Simulation summary

With PBEsol, we obtain for the (10-10) surface of MnBi (space group P63/mmc) (14.6 Å film) a net spin moment of 1.74 μB per atom.
Calculations on triclinic SnSeS (space group P1) with revPBE+D3(BJ) yield a calculated band-gap energy of 0.77 eV. As measured, SnSeS (alloy, P-3m1) has a band gap of 1.59 eV (nanostructure, diffuse reflectance).
Calculations on the (11-20) facet of trigonal InAlPAs (space group P3m1) (6.1 Å thick film) with PBE+D3 yield an electron affinity of 4.59 eV.
With HSE06+D3(BJ), we obtain for the point defect Ta(Ti) in cubic Ba2TiRuO6 (space group Fm-3m) (1-in-4 replacement) a cell spin magnetic moment of 7 μ_B and a maximum site-projected spin moment of 1.159 μ_B.
With r2SCAN, we obtain for the point defect Sb(Ge) in rhombohedral ordered Si0.5Ge0.5 (space group R-3m) (1-in-14 replacement) a calculated max. energy gap near E_F of 0.646 eV and a calculated highest occupied to lowest unoccupied eigenvalue gap of 0.000 eV. In the lab, Si0.5Ge0.5 (alloy, amorphous) shows an optical gap of 1.45 eV (film, hydrogenated a-Si,Ge:H, about 50 at.% Ge, glow discharge, Tauc plot).
With HSE06, we obtain for orthorhombic NaLi5MnCl8 (space group Immm) a net spin moment of 0.33 μB per atom.
Calculations on the (001) surface of Al2Ge2O7 (space group C2/c) (13.7 Å film) with PBE (remark: doubtful: it includes the strain energy of another functional's geometry) yield a surface energy γ of 1.19 J/m2.
With LDA, we obtain for the (100) facet of orthorhombic PbSnSTe (space group Pmmn) (8.7 Å thick film) (remark: doubtful: it includes the strain energy of another functional's geometry) a surface energy γ of 0.38 J/m2.
With r2SCAN, we obtain for a neutral Ge-on-Ti antisite (site 2 of 2) in ZrTi2GeO8 (space group Pm) (24-atom cell) an average outward movement of the atoms coordinating the defect site of -0.061 Å and a maximum host-atom displacement Δr_max of 0.170 Å.
With PBEsol, we obtain for the (100) facet of tetragonal In2GaAs3 (space group I-4m2) (8.4 Å thick film) a surface energy γ of 0.58 J/m2.
With HSE06@PBE, we obtain for the (110) facet of burnt lime (6.8 Å thick film) an electron affinity of 1.30 eV. In experiments on CaO (Fm-3m), the electron affinity is 1 eV.
Calculations on orthorhombic germanium(II) sulfide (space group Pnma) with r2SCAN yield a calculated min. direct gap of 1.536 eV. In the lab, it shows a smallest direct gap of 1.6 eV (single crystal, room-temperature absorption).